Computed values

When Cs2TaOI5 [I4mm] is calculated with HSE06, the theoretical minimum vertical gap between the valence and conduction bands is 1.91 eV. When hexagonal Ge2Sb2Te5 is calculated with r2SCAN+D4, the ρ_calc is 6.28 g/cm3 and the signed distance to the hull of all other phases (positive above) is 27 meV/atom. When it is measured, the density is 6.35 g/cm³ (trigonal, single crystal, X-ray density). We ran r2SCAN on O2SU2 [P-3m1] and found that its net magnetization is 0.00 μB/atom. We ran r2SCAN on CaFe2Se4 [P4/nbm] and found that its ρ_calc is 4.53 g/cm3 and its atomization energy per atom is 3.98 eV per atom. When As2O3 [P212121] is calculated with r2SCAN+D4, the heat of formation is -1.27 eV per atom. When As2O3 (phase not stated) is measured, the formation enthalpy is -154.1 kcal/mol (298 K). We ran r2SCAN+U on LiMnCrF6 [P42nm] and found that its heat of formation is -3.07 eV per atom. When CdEu2Pb [Fm-3m] is calculated with r2SCAN, the net magnetization is 3.52 μB/atom. We ran r2SCAN on Ba3ReO2N3 [C2/m] and found that its theoretical band gap is 2.30 eV. We ran r2SCAN+U on O5RbV2 [P1] (remark: the magnetic order is undecided) and found that its net magnetization is 0.04 μB/atom. When Mo2O13V4 [C2/m] is calculated with r2SCAN, the volume is 12.1 A^3/atom. When Ba2O4Ti [Fddd] is calculated with an optimally tuned hybrid (PBE-based), the tuned fraction of short-range exact exchange is 23.9 % and the position variance ⟨r²⟩ − ⟨r⟩² of the tuning Wannier function is 1.55 Å². We ran r2SCAN+U on Fe2O3 [C2] and found that its volume is 10.6 A^3/atom. In experiments on Fe2O3 (R-3c), the volume is 10.06 Å³/atom (diffraction). We ran r2SCAN on BaClInO2 [P63/mmc] and found that its ρ_calc is 4.65 g/cm3 and its atomization energy per atom is 4.29 eV per atom. We ran PBE0 on BaF6Sr2 [Immm] and found that its heat of formation is -4.08 eV per atom. We ran r2SCAN on AuC4Rb3 [I4/mmm] and found that its net magnetization is 0.00 μB/atom. We ran PBE on AuF8Ir [P-421m] and found that its volume is 20.4 A^3/atom.